- KLiBe₂P₂ [P3̄m1]: DFT-r2SCAN ρ 2.034 g/cc, ⟨d_NN⟩ 2.430 angstrom, unit-cell edge length a 3.682 angstrom, c-axis length 8.764 angstrom, ⟨d⟩ from the P site to its 3 NNs 2.127 angstrom
- NiAl (nickel monoaluminide) [Pmmn]: optB88-vdW density of states N(E) averaged over approximately E_F ± 0.2 eV 0.491 states/eV per atom, Fermi velocity averaged over the Fermi surface 5.124 10⁵ m/s
- Ti₂Pt₂Ni₂InAl [P4̄m2], at 9 gigapascals: DFT-PBEsol (remark: without LO-TO splitting) highest-frequency Γ mode without LO–TO splitting 357 cm-1
- CGe₂Si₅ [I4̄2m], shear strain of +0.75% between the [110] and [001] directions: DFT-r2SCAN lowest ω_opt(Γ) (< 0 if imaginary) 158.0 cm-1
- ScCdPt₄ [F4̄3m]: DFT-r2SCAN density of states N(E) averaged over approximately E_F ± 0.2 eV 0.361 states/eV per atom
- Li2PbF6 [P-31m]: DFT-r2SCAN lowest ω_opt(Γ) (< 0 if imaginary) 135.3 cm-1, mean high-frequency relative permittivity 2.451, n_∞ (orientational average) 1.566, linear birefringence (e-ray index minus o-ray index) 0.005
- NbRhSi [F4̄3m]: MVS computed direct gap E_g,dir 1.127 eV
- AlB2-type niobium diboride [P6/mmm]: DFT-PBEsol volume per atom 9 Å³/atom
- beta1-Cu₃Al [Fm3̄m], (111) in-plane biaxial strain of +1%: EAM (force field) volume per atom 13 Å³/atom
- SiS (silicon monosulfide) [Cmc2₁]: r²SCAN+D3(BJ) volume per atom 22 Å³/atom
- O [Cmcm]: PET-OMat-S+D3(BJ) (machine-learned potential) volume per atom 13 Å³/atom
- B4CO4 [I-4]: DFT-PBEsol static k value 7
- Mg₂Zn₂S₃Se [R3m]: DFT-r2SCAN (remark: without LO-TO splitting) highest-frequency Γ mode without LO–TO splitting 387 cm-1
- Ag₂Rh₃Zn [P4/mmm]: DFT-r2SCAN formation energy 0.1 eV/atom
- CsRbSbF₅ [Amm2], (100) in-plane biaxial strain of -1.6%: PET-MAD-S 1.6+D3(BJ) (machine-learned potential) volume per atom 19 Å³/atom
- Sn4PbS2Se3 [Imm2], at 2 GPa: DFT-r2SCAN longest Pb–X distance (X = first-shell neighbor) 3.023 angstrom, (V − V_0)/V_0 -5.131 %
- YSi2 [P6/mmm]: DFT (LDA) volume per atom 18 Å³/atom [lab value: volume = 17.71 Å³/atom (diffraction)]
- CaCrMnP₂ [I4̄m2], +3% biaxial strain in (100), no Poisson relaxation: DFT-PBEsol density of states N(E) averaged over approximately E_F ± 0.2 eV 0.629 states/eV per atom, spin polarisation near the Fermi level -23.70 %, maximum local spin moment 1.650 μ_B, strain energy per atom 16.93 meV/atom, average in-plane normal stress (+ tensile, − compressive) 5.514 GPa
- TiPtPdZn [I4̄m2]: DFT-HSE06 computed energy band gap 0.0 eV
- Mo2WB6 [R-3m]: vdW-DF3-opt1 (remark: doubtful: the cells may differ in a second way, such as a distortion that only some of them made, so their differences needn't come from the stated change) highest Gamma-point phonon wavenumber of the calculated cell 893.1 cm-1
- Mg₂LaHgP₃ [P6₃/mmc]: DFT-r2SCAN volume per atom 24 Å³/atom
- TiCu₄Al₃ [I4/mmm]: MACE-MPA-0 (machine-learned potential) volume per atom 14 Å³/atom
- W₃VSi₄ [Pmmm]: PET-OMat-S (machine-learned potential) formation energy 0.1 eV/atom
- Pd₂CuAl₃ [P3̄m1]: EAM (force field) (remark: without LO-TO splitting) highest-frequency Γ mode without LO–TO splitting 255 cm-1